| compound | symmetry | system | functional | remark | result | observed |
|---|---|---|---|---|---|---|
| BiCrO3 | R3c | - | MACE-MPA-0 (machine-learned potential) | - | volume 12.6 Å³/atom | BiCrO3 (C2/c): volume = 11.78 Å³/atom (7 K, diffraction) |
| sodium silver fluoride NaAgF$_{2}$ | P6$_{3}$/mmc | - | optB88-vdW | - | volume 13.8 Å³/atom | - |
| RhNi | P4/mmm | - | DFT (PBEsol) | - | volume 12.0 Å³/atom | - |
| Mg3BeC8 | Immm | - | HSE06 hybrid DFT | - | calculated band gap 3.50 eV | - |
| Si2S3O | C2 | +3% biaxial strain in the (010) plane | HSE06 hybrid DFT | without LO-TO splitting | top optical phonon 958 cm-1 | - |
| lead cadmium selenide PbCdSe$_{2}$ | P4/nmm | - | HSEsol | - | calculated band gap 0.41 eV | - |
| iron boride FeB | Cmcm | - | r2SCAN meta-GGA | without LO-TO splitting | top optical phonon 818 cm-1 | - |
| intermetallic Zr$_{2}$MoMg | P4/mmm | - | WC | - | calculated band gap 0.00 eV | - |
| Y3CuGa2Al3 | P-62m | - | DFT (PBEsol) | - | bulk modulus 87 GPa | - |
| GaAl$_{2}$B$_{2}$P$_{5}$ | Cm | uniaxially strained by +3% along [010] | DFT (PBEsol) | without LO-TO splitting | top optical phonon 687 cm-1 | - |
| lithium yttrium sulfide LiYS$_{2}$ | R$\bar{3}$m | - | PBE0-1/3 | - | calculated band gap 4.19 eV | - |
| In$_{4}$SeS$_{5}$ | Cm | - | r²SCAN+D3(BJ) | - | mean distance from S to its 3 nearest neighbours 2.576 Å; mean distance from Se to its 3 nearest neighbours 2.619 Å | - |